{"formula": "Zn2InGa3O8", "sg": "R-3m, rhombohedral", "xc": "PET-OMAD-S (machine-learned potential)", "lowest zone-center optical phonon frequency (negative if imaginary) [cm⁻¹]": 99.35, "mean κ_lat (T = 300 K) [W/mK]": 14.52, "κL perpendicular to c at room temperature [W/mK]": 12.56, "c-axis component of the lattice thermal conductivity tensor at room temperature [W/mK]": 18.44, "mean κ_lat of the monoisotopic crystal at room temperature [W/mK]": 14.70}
{"formula": "CdS", "sg": "R3m, rhombohedral", "xc": "HSE", "remark": "without LO-TO splitting", "highest Γ-point phonon frequency [cm⁻¹]": 296, "experimental value": "CdS (F-43m): highest zone-centre phonon = 246 cm⁻¹ (film, 4.1 nm, 100 K, in situ resonant Raman)"}
{"formula": "LiTlCl2", "sg": "Cmcm, orthorhombic", "xc": "CHGNet 0.3.0 (machine-learned potential)", "volume per atom [A^3/atom]": 27}
{"formula": "SiTe2", "sg": "Ibam, orthorhombic", "case": "-1.5% biaxial strain in the (001) plane", "xc": "r²SCAN+D3(BJ)", "energy relative to the unstrained structure [meV atom⁻¹]": 1.346, "direction-averaged in-plane stress σip (positive for tension) [GPa]": -0.436}
{"formula": "Cd2MgSeTe2", "sg": "C2", "xc": "r²SCAN", "formation energy [eV/atom]": -0.7}
{"formula": "MgCdSnS3", "sg": "P3m1, trigonal", "case": "+1% biaxial strain in the (11-20) plane, other dimensions held", "xc": "r²SCAN", "lowest zone-center optical phonon frequency (negative if imaginary) [cm⁻¹]": 47.53}
{"formula": "SnS2", "sg": "R-3m, rhombohedral", "xc": "PET-OMAD-S+D3(BJ) (machine-learned potential)", "formation energy [eV/atom]": -0.6, "experimental value": "SnS2 (P-3m1): formation enthalpy = -0.5307 eV/atom (298 K)"}
{"formula": "Ag2HgPbS2Te2", "sg": "Fmm2, orthorhombic", "xc": "r²SCAN+SOC", "density of states within about 0.2 eV of the Fermi energy [states/eV per atom]": 0.261}
{"formula": "AlB2P2As", "sg": "Imm2, orthorhombic", "xc": "MACE-MPA-0 (machine-learned potential)", "formation energy [eV/atom]": -0.2}
{"formula": "SrMgF4", "sg": "I41/a, tetragonal", "xc": "PET-MAD-S 1.6+D3(BJ) (machine-learned potential)", "remark": "doubtful: the cell is unstable against strain in DFT", "elastic modulus C11 [GPa]": 98.75, "elastic modulus C12 [GPa]": 64.09, "elastic modulus C13 [GPa]": 38.72, "elastic modulus C33 [GPa]": 89.87, "elastic modulus C44 [GPa]": 18.60}
{"formula": "Ta4Mo3", "sg": "R-3m, rhombohedral", "case": "on the lattice of V4Mo3", "xc": "HSE", "density of states within about 0.2 eV of the Fermi energy [states/eV per atom]": 0.412}
{"formula": "PbYAgS2Se", "sg": "Cmcm, orthorhombic", "xc": "HSE", "calculated smallest direct gap [eV]": 2.322}